PtCs2C2 (P-3m1) by r²SCAN → average volume per atom 29.2 Å³ per atom; vs experimental value: volume = 28.71 Å³/atom (diffraction)
Ir2Ac (Fd-3m) by r²SCAN → average volume per atom 20.1 Å³ per atom
Ru2Eu5O12 (C2/m) by r²SCAN → average volume per atom 13.8 Å³ per atom
VZrP (Pnma) by r2SCAN+rVV10 → average volume per atom 15.2 Å³ per atom; vs experimental value: volume = 15.39 Å³/atom (diffraction)
CsTeSe3 (P21/c) by r2SCAN+rVV10 → average volume per atom 33.6 Å³ per atom
Cu2Sr4O7 (P21/c) by r2SCAN+rVV10 → average volume per atom 13.7 Å³ per atom
gadolinium disilicate (P21/c) by BEEF-vdW → average volume per atom 12.4 Å³ per atom; vs experimental value: Gd2Si2O7 (P-1): volume = 12.29 Å³/atom (diffraction)
Y2Se5O13 (P-1) by r2SCAN+rVV10 → average volume per atom 14.4 Å³ per atom